Computed values

Formula  Symmetry  System  Functional  Remark  Result  measured
stannite CZSiS  -  -  r2SCAN  without LO-TO splitting  highest Γ-point phonon frequency 504 cm⁻¹  -
scheelite calcium tungsten oxide  -  -  AMSET without the carriers' screening of phonons (r2SCAN's bands fitted to HSE06's, with spin-orbit coupling)  -  relative contribution of polar optical phonons to electron scattering in the pure crystal at 900 K 98 %; AMSET peak σS² along the most favourable axis divided by σS² along the least favourable axis at equal n-type doping and 900 K 1.7; n-type PF_max at 900 K (AMSET, best axis) 1.4 μW/(cm K²); electrical conductivity at an electron concentration of 10¹⁹ cm⁻³ and 900 K (AMSET) 0.00 S/cm; electron drift mobility μ computed using AMSET at a carrier density of 10¹⁹ cm⁻³ and 900 K 0.0 cm2/V·s  -
Zn5Te4S  Imm2  -  derived from AMSET without the carriers' screening of phonons (r2SCAN's bands fitted to HSE06's, with spin-orbit coupling), and from the phonons' Boltzmann equation (r2SCAN+rVV10)  -  peak n-type ZT at 600 K with the lattice thermal conductivity scaled from 300 K 0.067  -
Mg3Al2Se6  #166  temperature: 300, grain: 1  Boltzmann equation in the hybrid HSE06+D3  relaxed again to a volume 8% smaller than its try's  HSE06-BTE ⟨κl⟩ at 300 K 6.00 W/(m·K); phonon ⟨Γ/ω⟩ at 300 K (HSE06, BTE) 1.68 %; coherence (tunnelling) conductivity normalised to total κL at 300 K (HSE06 + BTE) 3.00 %; direction-averaged κL for 1 nm grains at 300 K from the HSE06 phonon BTE 0.609 W/(m·K)  -
lanthanum lutetium oxide  #62  -  HSE06  -  computed bandgap energy 6.37 eV  optical gap 5.6 eV (at an unstated temperature, on a single crystal)
Ho2NiSi  #11  -  r2SCAN  4f moments left out  net magnetic moment μ 0.00 μ_B/atom  -
RbCOF3  P21/c  (011) surface  r2SCAN+rVV10  -  γ_surf 0.27 J/m2  -
In2Te2S  #9  -  r2SCAN+rVV10  -  ΔHf -0.50 eV/atom  -
Ba2S3  I41md  -  HSE06  -  computed bandgap energy 2.58 eV  -
Nd2PdGe3  Pmm2  -  r2SCAN  4f moments left out  net magnetic moment μ 0.00 μ_B/atom  -
IrGa4Al  I4/mcm  (100) surface  r2SCAN  -  E_vac − EF 4.49 eV  -
Y4TaN5  #79  -  r2SCAN  -  resistivity ρ at 300 K 27.3 μΩ·cm  -